DFT results

Compound; Symmetry; System; measured; Method; Remark; Result
MoAg; Cmmm; -; -; PBE; -; atomic volume 16.4 Å^3/atom
Cs2AgAlH6; Fm-3m; -; -; PBEsol; without LO-TO splitting; top zone-centre optical mode 1164 cm⁻¹
Zn2AsI; P3m1; -; -; PW91; -; calculated E_gap 0.00 eV
GeSi13; R3m; -1% biaxial strain in the (0001) plane; -; GFN1-xTB (tight binding); -; hole effective mass (harmonic mean over directions) 0.299 m₀
Er3Cr4Pd8; Fm-3m; -; -; PBE; -; atomic volume 17.4 Å^3/atom
Sn2SbAuTe5; P3m1; -; -; PBEsol; -; "volumetric mass density 7.683 g/cm^3; average distance from each atom to its closest neighbor 2.977 angstrom; unit-cell edge length a 4.273 angstrom; cell length c 16.32 angstrom; average distance from the Sn site to its 6 nearest neighbors 3.088 angstrom"
SnGe3Se3Te; Pm; -; -; rev-vdW-DF2; -; calculated Eg^dir 0.558 eV
TaNbVC2; R3m; +0.75% uniaxial strain along [0001]; -; r2SCAN; -; atomic volume 12.0 Å^3/atom
Ga3Al4As7; R3m; R3m order with 29% unlike pairs; -; GFN1-xTB (tight binding); -; atomic volume 22.6 Å^3/atom
t-zirconia; -; at 5 GPa; ZrO2 (tetragonal, P42/nmc) at ambient pressure: highest zone-centre phonon 648 cm⁻¹ (powder, Raman spectroscopy); PBEsol; without LO-TO splitting; top zone-centre optical mode 665 cm⁻¹
Al2GeSiO7; Cm; -; -; r2SCAN; doubtful; hole effective mass (harmonic mean over directions) 1.918 m₀
CuPt-ordered In0.5Ga0.5Sb; R3m; -; -; PBEsol; -; total-energy difference E − E_P3m1 -10.62 meV atom⁻¹
Hf3Si5C8; P-4; -; -; r2SCAN; -; average electron effective mass 0.50 m₀
fluorite-type Al2Cu; -; -3% biaxial strain in the (001) plane; -; PBE; -; "DOS within ~0.2 eV of EF 0.283 states/eV per atom; average vF 10.97 10⁵ m/s; strain energy 16.33 meV atom⁻¹; average in-plane stress (σxx + σyy)/2 (tensile > 0) -5.353 GPa"
VCo2PdSi2; P21/m; on the lattice of VCo2NiSi2; -; PBEsol; -; "average distance from each atom to its closest neighbor 2.279 angstrom; average distance from the Pd site to its 5 nearest neighbors 2.448 angstrom"
Ba2Ti2O5S; Pmm2; -; -; PBE; -; average electron effective mass 0.59 m₀
Co2AgAl2; R-3m; -; -; PET-OMat-S (machine-learned potential); -; atomic volume 13.9 Å^3/atom
NaLaZr2O6; Fm-3m; -; -; PW91; -; calculated Eg^dir 2.563 eV
rutile tin dioxide; P42/mnm; -; shear modulus 101.8 GPa (rutile), Young's modulus 236 GPa (298 K), C11 261.7 GPa (cassiterite (rutile structure), 298 K), C12 177.2 GPa (single crystal), C13 156 GPa (single crystal, ultrasonic pulse superposition), C33 449.6 GPa (single crystal); PET-OMAD-S (machine-learned potential); -; "GH 46.99 GPa; VRH-averaged elastic modulus E 129.8 GPa; C11 186.8 GPa; C12 185.9 GPa; C13 136.5 GPa; C33 387.4 GPa"
rocksalt tantalum carbide; -; -; -; PBEsol; without LO-TO splitting; top zone-centre optical mode 561 cm⁻¹
Pb3Ti2SnO9; Cm; +3% shear strain between [001] and [010]; -; r2SCAN; -; "average distance from each atom to its closest neighbor 2.028 angstrom; shortest bond length from Pb to its first coordination sphere 2.448 angstrom; distance from lead to the furthest atom in its first coordination sphere 3.078 angstrom"
CdYPd; P-62m; -; -; PBEsol; -; calculated E_gap 0.00 eV
ordered Hf0.25Ti0.75Si; Pmn21; Pmn21 order with 40% unlike pairs; -; PBEsol; doubtful: it includes the strain energy of another functional's geometry; formation energy -0.84 eV/atom
InGa3Al2As6; P3m1; -; -; LDA; -; formation energy -0.35 eV/atom
TiTaRuCu; F-43m; at 4 GPa; -; optB88-vdW; -; "DOS within ~0.2 eV of EF 0.809 states/eV per atom; average vF 2.702 10⁵ m/s"
ordered Hf1.5Zr0.5N; Amm2; +1.5% biaxial strain in the (100) plane; -; SevenNet-l3i5 (machine-learned potential); -; atomic volume 16.0 Å^3/atom
L11 CuPt; -; -; -; PBE; doubtful; DOS within ~0.2 eV of EF 0.414 states/eV per atom
BaFe2S4; I4/m; -1.5% uniaxial strain along [001]; -; MACE-MPA-0 (machine-learned potential); -; "strain energy 1.514 meV atom⁻¹; uniaxial tensile stress (negative in compression) -1.602 GPa"
CrNbN2; P4/mmm; spins ferromagnetic; -; PBEsol; -; "DOS within ~0.4 eV of EF 0.466 states/eV per atom; spin polarisation near the Fermi level 2.85 %; maximum spin magnetic moment on a single atom 2.346 μB"
α-Sn; Fd-3m; -; volume 34.19 Å³/atom (diffraction); PET-OMAD-S (machine-learned potential); -; atomic volume 34.8 Å^3/atom
NdFe5P3; Cmcm; -; -; PBE; -; atomic volume 13.4 Å^3/atom
CaTiO3 (calcium titanate); Pm-3m; on the lattice of SrTiO3; -; PBEsol; without LO-TO splitting; top zone-centre optical mode 538 cm⁻¹